{"compound": "tetragonal LiBF4", "space_group": "I4_1/amd", "method": "r²SCAN", "static dielectric constant κ": 17.6}
{"compound": "Na2O2", "space_group": "P-62m", "method": "r2SCAN+rVV10", "static dielectric constant κ": 5.1}
{"compound": "monoclinic TaO2F", "space_group": "Cc", "lab value": "TaO2F (alloy, Pm-3m): static permittivity 60 (film, impedance analyser)", "method": "r²SCAN", "static dielectric constant κ": 44.0}
{"compound": "cubic BeSO4", "space_group": "P-43n", "method": "r2SCAN+rVV10", "static dielectric constant κ": 3.5}
{"compound": "orthorhombic NdTiO2N", "space_group": "P2_12_12_1", "method": "r²SCAN", "static dielectric constant κ": 49.3}
{"compound": "monoclinic Mg7H12F2", "space_group": "C2/m", "method": "HSE", "static dielectric constant κ": 8.3}
{"compound": "monoclinic PdPS", "space_group": "P2_1/c", "method": "r²SCAN", "static dielectric constant κ": 16.4}
{"compound": "monoclinic Na2LuScO4", "space_group": "P2/m", "method": "HSE", "static dielectric constant κ": 14.9}